Simulation summary

Pb [Fm-3m] by r²SCAN → mean atomic volume 31 A^3/atom [experiment: volume 30.32 Å³/atom (diffraction)]
rhombohedral La2NiMnO6 [R-3] by r²SCAN → mean atomic volume 12 A^3/atom